According to DFT (r2SCAN), triclinic CoSi15(CN2)8N16 (space group P1) has a K_0 of 86 GPa.
At the DFT (r2SCAN) level, orthorhombic Y2Zr5Ir3 (space group Cmc21) shows a K_0 of 110 GPa.
At the DFT (r2SCAN) level, orthorhombic Os2Ge (space group Pnma) shows a K_0 of 300 GPa.
According to r2SCAN+rVV10, monoclinic Bi5S7 (space group C2/m) has a K_0 of 44 GPa.
At the DFT (r2SCAN) level, Fe4Ni15Sn (space group P4/m) shows a K_0 of 204 GPa.
At the DFT (r2SCAN) level, monoclinic Nd2Si2O7 (space group P21/c) shows a K_0 of 111 GPa.
According to DFT (r2SCAN), PdIn12V3O28 (space group P1) has a K_0 of 144 GPa.
According to DFT (r2SCAN), rhombohedral Y2GeS (space group R-3m) has a K_0 of 74 GPa.
According to r2SCAN+rVV10, tetragonal RaNbO2N (space group P4/mmm) has a K_0 of 190 GPa.
According to DFT (r2SCAN), orthorhombic NaSCN (space group Pnma) has a K_0 of 17 GPa.
At the r2SCAN+rVV10 level, SrAu3In3 (space group Pmmn) shows a K_0 of 78 GPa.
According to DFT (r2SCAN), orthorhombic Mo16Ni31Ir (space group Fmm2) has a K_0 of 259 GPa.
According to DFT (r2SCAN), hexagonal LaCuZn (space group P-62m) has a K_0 of 60 GPa.
At the DFT (r2SCAN) level, tetragonal ordered Hg0.2Cd0.8O (space group I4/m) shows a K_0 of 146 GPa.
At the r2SCAN+rVV10 level, hexagonal Ni2Ta9S6 (space group P-62m) shows a K_0 of 145 GPa.
At the DFT (r2SCAN) level, trigonal Ba4Ir2O9 (space group P-3m1) shows a K_0 of 93 GPa.
According to DFT (r2SCAN), orthorhombic Hf3CN2 (space group Immm) has a K_0 of 269 GPa.
According to r2SCAN+rVV10, monoclinic PbSnS2 (space group P21/m) has a K_0 of 35 GPa.
According to r2SCAN+rVV10, hexagonal Nb5CuSn3 (space group P63/mcm) has a K_0 of 169 GPa.
At the DFT (r2SCAN) level, tetragonal Ni6GaTe2 (space group I-4m2) shows a K_0 of 125 GPa.
According to DFT (r2SCAN), triclinic AlI3Cl6 (space group P-1) has a K_0 of 4 GPa.
At the r2SCAN+rVV10 level, rhombohedral Bi2SnTe4 (space group R-3m) shows a K_0 of 34 GPa. In the lab, Bi2SnTe4 (R-3m) shows a bulk modulus of 35 GPa (synchrotron powder XRD in a diamond anvil cell).
According to r2SCAN+rVV10, triclinic RhHg7As16 (space group P1) has a K_0 of 34 GPa.
According to DFT-PBEsol, orthorhombic Y4HgS2 (space group Cmcm) has a K_0 of 81 GPa.